We ran DFT (PBEsol) on MoRuSi (#216) and found that its ΔH<sub>f</sub> is -0.2 eV atom⁻¹.
When CdZnO2 (P3m1) (-1% biaxial strain in the (0001) plane) is calculated with r2SCAN meta-GGA, the out-of-plane strain normal to (0001) is 0.958 %.
When MgPb<sub>2</sub>S<sub>2</sub>Se (#71) ((001) in-plane biaxial strain of -3.6%, no out-of-plane cell relaxation) is calculated with DFT (PBE), the E<sub>strain</sub> is 28.01 meV/atom and the average in-plane stress (tensile positive) is -5.359 GPa.
As measured, unstrained Ba2YNbO6 (Fm-3m) has a band gap of 3.8 eV (powder, diffuse reflectance). When cubic double perovskite Ba<sub>2</sub>YNbO<sub>6</sub> (uniaxial ε_[111] = +1.5%, ε<sub>⊥</sub> = 0) is calculated with HSE06@PBE, the theoretical minimum direct band gap is 4.762 eV.
When MnB2SnO6 (R-3) is measured, the volume is 10.15 Å³/atom (diffraction). When dolomite-type MnB<sub>2</sub>SnO<sub>6</sub> is calculated with PBE+U, the mean atomic volume is 11 Å³ per atom.
When NaInO<sub>2</sub> (#166) is calculated with PET-OMat-S (machine-learned potential), the mean atomic volume is 16 Å³ per atom.
We ran revTPSS on Sn<sub>3</sub>Ge<sub>2</sub>C (#44) (remark: doubtful: it includes the strain energy of another functional's geometry) and found that its ΔH<sub>f</sub> is 0.3 eV atom⁻¹.
When K<sub>2</sub>PbClF<sub>6</sub> (#225) (at 2 gigapascals) is calculated with DFT (PBEsol), the mean atomic volume is 19 Å³ per atom.